[PBEsol] Mn₂CoPd intermetallic (No. 123), (110) surface, 4.1 Å film: magnetic moment = 2.31 μ_B/atom
[PBE] ScAg, (110) film, about 12 Å thick, with Cd for the outermost Sc: electronic density of states near the Fermi level (within about 0.2 eV) = 0.706 states/eV per atom
[r2SCAN+D3(BJ)] rhombohedral tungsten disulfide, two-dimensional structure, 5 layers: calculated band gap = 1.16 eV [measured: WS2 (R3m): band gap = 2.38 eV (nanostructure, 1 layer, 295 K, scanning tunnelling spectroscopy)]
[PET-OMat-S (machine-learned potential)] vanadium tantalum niobium oxide (V₂TaNbO₈) (No. 21): atomic volume = 12.9 Å³ per atom
[LDA] Bi₄S₃Te₃, P incorporated on the S sublattice (3-fold site) in a sheet, 1 in 6 (remark: doubtful: it includes the strain energy of another functional's geometry): ΔE_sub = 1.96 eV
[PBE] Sb₄SeTe₅, neutral Se on the Te site (site 2 of 3) in a sheet, 20-atom cell, from the pure elements: E_f = -0.18 eV
[PBE] lanthanum aluminum germanide (LaAlGe) (No. 109), (110) surface, 7.7 Å film: average nearest-neighbor distance ⟨d_NN⟩ = 2.716 Å, z_max − z_min of the slab's atomic positions = 6.108 Å, minimum interatomic distance = 2.484 Å
[r2SCAN] CsCl-type AlSc, In incorporated on the Al sublattice, 1 in 16: ΔE_sub = 0.11 eV
[PBE] indium aluminum gallium nitride (In₂AlGaN₄) (No. 6): hole effective mass (harmonic mean over directions) = 0.292 m_0
[PBE] zirconium disilicide (ZrSi₂) (No. 70), (001) surface, 11.2 Å film: work function Φ = 3.36 eV [measured: ZrSi2 (Cmcm): work function = 3.9 eV (approximate mid-value of reported values)]
[PBE] CoAgIr (Imm2): calculated band gap = 0.00 eV
[PBEsol] In₂GeSiO₇ (No. 8), neutral O-site vacancy (site 5 of 5), 33-atom cell, from the pure elements: E_f = 5.24 eV
[PET-OMat-S (machine-learned potential)] Pd6SiGe2 (P-6): bulk modulus B_0 = 150 GPa
[HSE06@PBE] Hg₃AsSe₄I (No. 186), two-dimensional structure, 2 layers (remark: doubtful): VBM depth below vacuum = 5.84 eV
[PBEsol] Na2SeO3 (P321), neutral Se vacancy, 36-atom cell: mean outward relaxation of the nearest neighbours around the defect = -0.433 Å, largest displacement of a host atom = 1.077 Å
[rVV10] AlB₃P₄ (No. 12): lattice parameter along the a axis = 11.44 Å, lattice parameter b = 6.624 Å, lattice parameter c = 7.413 Å, density = 2.245 g/cm^3, average nearest-neighbor distance ⟨d_NN⟩ = 1.936 Å, cell angle beta (conventional cell) = 105.0 deg
[PBE+D3(BJ)] Pb₃GeSi₃C₅ (No. 156), Sb incorporated on the Pb sublattice (site 1 of 3), 1 in 9 (remark: doubtful: it includes the strain energy of another functional's geometry): ΔE_sub = -0.38 eV
[PET-OMat-S+D3(BJ) (machine-learned potential)] tungsten molybdenum selenide (WMo₂Se₆) (No. 8): formation enthalpy = -0.64 eV atom⁻¹
[revPBE] Cd₆S₃TeSe₂ (No. 157): average electron effective mass = 0.09 m_0
[PBE] indium aluminum antimonide (InAlSb₂) (No. 8), (010) surface, 8.6 Å film (remark: doubtful): electronic density of states near the Fermi level (within about 0.2 eV) = 0.322 states/eV per atom
[PBEsol] Ge₃Si₂C (No. 156), Al incorporated on the Ge sublattice (site 2 of 3), 16.7% Al: lattice parameter along the a axis = 3.657 Å, lattice parameter c = 9.403 Å, mean dopant–neighbour distance over the 4 closest atoms = 2.433 Å, relative change in mean atomic volume = -0.398 %
[PBEsol] gallium aluminum phosphide (GaAlP₂) (No. 156), (112̄0) surface, 7.8 Å film (remark: doubtful: it includes the strain energy of another functional's geometry): specific surface energy = 0.86 J m⁻²
[BLYP+D3(BJ)] cubic zinc sulphide, neutral S on the Zn site, 32-atom cell, Zn-rich (remark: doubtful: it includes the strain energy of another functional's geometry): E_f = 5.70 eV
[RPBE] (100)-oriented polar orthorhombic zirconium dioxide surface, 13.3 Å film: VBM depth below vacuum = 6.90 eV